- CaFeRhAs2 (I-4m2): r2SCAN atomic volume 18 Å³/atom
- AlB2-type YB2: PBE atomic volume 12 Å³/atom; vs expt.: volume = 11.98 Å³/atom (diffraction)
- CsBF4 (I41/amd, no. 141): PBE E_f -3.0 eV atom⁻¹; vs expt.: CsBF4 (Pnma): formation enthalpy = -1887.8 kJ/mol, or -3.261 eV/atom (298 K)
- YCu2 (Imma): r2SCAN incompressibility 88 GPa
- Ni3PtS4 (P42/m): PBE net spin moment 0.0 μB per atom
- CrS (P4/nmm): r2SCAN E_f -0.7 eV atom⁻¹; vs expt.: CrS (phase not stated): formation enthalpy = -37.2 kcal/mol (298 K)
- Cs2Sr2Co2O7 (P-31m, no. 162): r2SCAN+U atomic volume 17 Å³/atom
- ScO(NH2) (Pmmn, no. 59): r2SCAN+rVV10 net spin moment 0.0 μB per atom
- SrRh3Pb2 (P6mm): r2SCAN net spin moment 0.0 μB per atom
- BiMnO(AsO4) (P-1, no. 2): derived from a Pourbaix diagram (r2SCAN+U, with tabulated energies of ions and oxides) worst-case Pourbaix instability ΔG_pbx normalised per manganese atom (pH = 0, E = 1.23 to 1.8 V) 2.62 eV
- AuBrF (Ibam, no. 72): r2SCAN+rVV10 ρ_calc 7.64 g/cm³, cohesive energy (E_coh) 2.64 eV atom⁻¹
- Ta5As3Te4 (R3m, no. 160): r2SCAN+rVV10 atomic volume 22 Å³/atom